{"formula": "TiPtS2Se2", "sg": "Pm", "xc": "rVV10", "computed widest gap near the Fermi level [eV]": 0.330, "computed gap between filled and empty levels [eV]": 0.330}
{"formula": "ZrTiSnS6", "case": "neutral tin on the titanium site in a sheet, cell size N_atoms = 36", "xc": "HSE06", "computed widest gap near the Fermi level [eV]": 1.525, "computed gap between filled and empty levels [eV]": 1.525}
{"formula": "Ag3SbF12", "sg": "P-1", "case": "neutral Ag vacancy (2-fold site), 32-atom cell", "xc": "HSE06", "computed widest gap near the Fermi level [eV]": 1.481, "computed gap between filled and empty levels [eV]": 1.481, "net spin moment of the cell [μB]": 1, "largest spin moment on one atom [μB]": 0.674}
{"formula": "Ag2HgSnS2Te2", "sg": "C2", "case": "Se substituting for S, 1 in 8", "xc": "HSE06", "computed widest gap near the Fermi level [eV]": 0.575, "computed gap between filled and empty levels [eV]": 0.575}
{"formula": "InSn2Br5", "sg": "Fmmm", "case": "zinc-for-indium substitution, 1 out of 4", "xc": "r2SCAN0", "remark": "doubtful: the cell's symmetry or starting geometry may have kept it from a lower structure", "computed widest gap near the Fermi level [eV]": 2.341, "computed gap between filled and empty levels [eV]": 2.341}
{"formula": "Sr2YSbO6", "sg": "P21/c", "case": "Cl substituting for O (site 3 of 3), 1 in 24", "xc": "HSE06", "computed widest gap near the Fermi level [eV]": 3.448, "computed gap between filled and empty levels [eV]": 0.839, "net spin moment of the cell [μB]": 1, "largest spin moment on one atom [μB]": 0.174}
{"formula": "Mg4STe3", "sg": "Pmm2", "case": "neutral vacancy on the magnesium sublattice (next to 4 Te), cell size N_atoms = 32", "xc": "DD-r2SCANH", "computed widest gap near the Fermi level [eV]": 1.812, "net spin moment of the cell [μB]": 1.999, "largest spin moment on one atom [μB]": 0.321}
{"formula": "Ba3Hf2MnO9", "sg": "P-3m1", "xc": "sX-LDA", "computed widest gap near the Fermi level [eV]": 2.634, "computed gap between filled and empty levels [eV]": 2.634, "largest spin moment on one atom [μB]": 3.615}
{"formula": "AgGeAsO5", "sg": "C2/c", "case": "neutral O vacancy (site 2 of 3), 32-atom cell", "xc": "PBEsol", "computed widest gap near the Fermi level [eV]": 0.854, "computed gap between filled and empty levels [eV]": 0.854}
{"formula": "Li2PbF6", "sg": "R3", "case": "neutral vacancy on the fluorine sublattice (site 2 of 2), cell size N_atoms = 36", "xc": "PBEsol", "computed widest gap near the Fermi level [eV]": 3.147, "computed gap between filled and empty levels [eV]": 0.383}
{"formula": "CdGaSbTe", "sg": "R3m", "xc": "HSE06", "computed widest gap near the Fermi level [eV]": 0.584, "computed gap between filled and empty levels [eV]": 0.584}
{"formula": "InGaZnO4", "sg": "R3m", "case": "gold-for-indium substitution, 1 out of 4", "observed": "undoped InGaZnO4 (R-3m): band gap = 3.5 eV (single crystal)", "xc": "HSE06", "computed widest gap near the Fermi level [eV]": 1.827, "computed gap between filled and empty levels [eV]": 1.827, "net spin moment of the cell [μB]": 2, "largest spin moment on one atom [μB]": 0.951}
{"formula": "Ba2ScTaO6", "sg": "P4/mmm", "case": "neutral O vacancy (next to 2 Ta), 40-atom cell", "observed": "undoped Ba2ScTaO6 (Fm-3m): band gap = 4.66 eV (powder, diffuse reflectance)", "xc": "HISS", "computed widest gap near the Fermi level [eV]": 3.087, "computed gap between filled and empty levels [eV]": 2.082}
{"formula": "α-quartz SiO2", "case": "sodium-for-silicon substitution, 5.56% Na doping", "observed": "undoped SiO2 (quartz, P3121): band gap = 9.0 eV (approximate)", "xc": "HSE06", "remark": "doubtful: the cell's symmetry or starting geometry may have kept it from a lower structure", "computed widest gap near the Fermi level [eV]": 4.464, "computed gap between filled and empty levels [eV]": 0.313, "net spin moment of the cell [μB]": 3, "largest spin moment on one atom [μB]": 0.666}
{"formula": "K2NaAg3C6N6", "sg": "P-31m", "case": "neutral vacancy on the silver sublattice, cell size N_atoms = 36", "xc": "HSE06", "computed widest gap near the Fermi level [eV]": 2.775, "computed gap between filled and empty levels [eV]": 0.689, "net spin moment of the cell [μB]": 1, "largest spin moment on one atom [μB]": 0.216}
{"formula": "Ti2Pt2InSb", "sg": "I-42d", "case": "neutral indium on the titanium site, cell size N_atoms = 24", "xc": "HSE06", "computed widest gap near the Fermi level [eV]": 1.084, "computed gap between filled and empty levels [eV]": 0.000}
{"formula": "wolframite-type MgWO4", "sg": "P2/c", "case": "cobalt-for-tungsten substitution, 12.5% Co doping", "observed": "MgWO4 (P2/c): optical gap = 4.17 eV (at an unstated temperature, by ultraviolet–visible spectroscopy, on a sample made by solid-state reaction)", "xc": "DD-r2SCANH", "computed widest gap near the Fermi level [eV]": 3.840, "computed gap between filled and empty levels [eV]": 3.840, "net spin moment of the cell [μB]": 3, "largest spin moment on one atom [μB]": 1.068}
{"formula": "shcherbinaite (V2O5)", "case": "rhodium-for-vanadium substitution, 1 out of 8", "observed": "undoped V2O5 (orthorhombic Pmmn): optical gap = 2.08 eV (powder, 300 K, UV-vis diffuse reflectance)", "xc": "HSEsol", "computed widest gap near the Fermi level [eV]": 2.783, "computed gap between filled and empty levels [eV]": 2.783, "net spin moment of the cell [μB]": 2, "largest spin moment on one atom [μB]": 0.926}
{"formula": "CuBC4N4", "sg": "P-43m", "case": "P substituting for B, 1 in 4", "xc": "DD-PBE0", "computed widest gap near the Fermi level [eV]": 5.393, "computed gap between filled and empty levels [eV]": 5.393}
{"formula": "YAlO3 perovskite", "case": "palladium-for-aluminum substitution, 1 out of 8", "xc": "HSE06", "computed widest gap near the Fermi level [eV]": 2.864, "computed gap between filled and empty levels [eV]": 2.458, "net spin moment of the cell [μB]": 1, "largest spin moment on one atom [μB]": 0.614}
{"formula": "wolframite-type NiMoO4", "case": "manganese-for-nickel substitution, 1 out of 4", "observed": "undoped NiMoO4 (P2/c): band gap = 1.7 eV (polycrystal, 295 K, optical reflectance edge)", "xc": "HSE06", "remark": "not the ground state", "computed widest gap near the Fermi level [eV]": 2.269, "computed gap between filled and empty levels [eV]": 2.269, "net spin moment of the cell [μB]": 11, "largest spin moment on one atom [μB]": 4.289}
{"formula": "GaAlAs2", "sg": "Pm", "xc": "r2SCAN", "computed widest gap near the Fermi level [eV]": 1.662, "computed gap between filled and empty levels [eV]": 1.662}
{"formula": "Al4AsSb3", "sg": "P3m1", "case": "neutral vacancy on the aluminum sublattice (site 4 of 4), cell size N_atoms = 72", "xc": "r2SCAN", "computed widest gap near the Fermi level [eV]": 0.433, "computed gap between filled and empty levels [eV]": 0.000}
{"formula": "MgZnGa4O8", "sg": "R3m", "case": "germanium-for-gallium substitution (4-fold site), 1 out of 16", "observed": "undoped Zn0.5Mg0.5Ga2O4 (alloy, spinel, Fd-3m): band gap = 4.75 eV (single crystal)", "xc": "HSE06", "computed widest gap near the Fermi level [eV]": 3.362, "computed gap between filled and empty levels [eV]": 0.000}